Calculated properties

When Ir7Pb [Fm-3m] is calculated with PET-OMAD-S (machine-learned potential), the bulk modulus is 346 GPa.
We ran vdW-DF2 on HfW2Se8 [No. 164] (remark: without LO-TO splitting) and found that its highest zone-center phonon frequency is 311 cm-1.
We ran GGA-PBEsol on HfTiPt3Ni3 [No. 69] (pressure: 1.5 GPa) and found that its volume is 14 Å³/atom.
We ran GFN1-xTB (tight binding) on In4N3P [No. 8] and found that its volume is 20 Å³/atom.
We ran DFT-LDA on HgAsP [No. 5] and found that its calculated band gap is 0.0 eV.
When Cs2NiCl5 [No. 123] is calculated with r2SCAN+rVV10, the volume is 31 Å³/atom.
When TbRu2CP [No. 63] is calculated with SevenNet-0 (machine-learned potential), the formation energy is -0.7 eV/atom.
When NiZn2In [No. 194] is calculated with r²SCAN, the volume is 16 Å³/atom.
When Ge7C3 [Cm] is calculated with r²SCAN, the mean distance from the Ge site to its first shell of neighbours is 2.226 Å.
When Ta5Nb [P-3m1] (-1.5% uniaxial strain along [0001]) is calculated with PBEsol+DMFT, the calculated band gap is 0.0 eV.
When Co4CdIn3 [No. 123] is calculated with OFR2, the calculated band gap is 0.0 eV.
When MgMoN2 [P63/mmc] (+1% uniaxial strain along [11-20]) is calculated with HSE, the lattice constant a is 2.894 Å, the lattice constant c is 10.48 Å, the density is 6.436 g/cm³, the mean distance to the nearest neighbour is 2.108 Å, the shortest distance from Mg to its first shell of neighbours is 2.142 Å and the longest distance from Mg to its first shell of neighbours is 2.153 Å. In experiments on unstrained MgMoN2 (P63/mmc), a = 2.924 Å (powder XRD).
When In4As3 [No. 166] (pressure: 4 GPa) is calculated with r²SCAN, the calculated band gap is 0.0 eV.
When Ag3SO4F [No. 215] (under biaxial strain of -3.6% in the (001) plane, other dimensions fixed) is calculated with SevenNet-0 (machine-learned potential), the energy relative to the unstrained cell is 14.90 meV/atom and the mean in-plane stress, positive in tension is -5.090 GPa.
We ran r²SCAN on K2CdGeSe3S [No. 3] (remark: doubtful) and found that its hole mass (harmonic mean over directions) is 1.024 m_e.
When TaRu3 [Pm-3m] is calculated with GGA-PBEsol, the elastic constant C44 is 189.2 GPa, the Poisson's ratio (Hill average) is 0.296, the longitudinal speed of sound in a polycrystal is 5.932 km/s, the transverse speed of sound in a polycrystal is 3.192 km/s and the elastic Debye temperature is 437.0 K.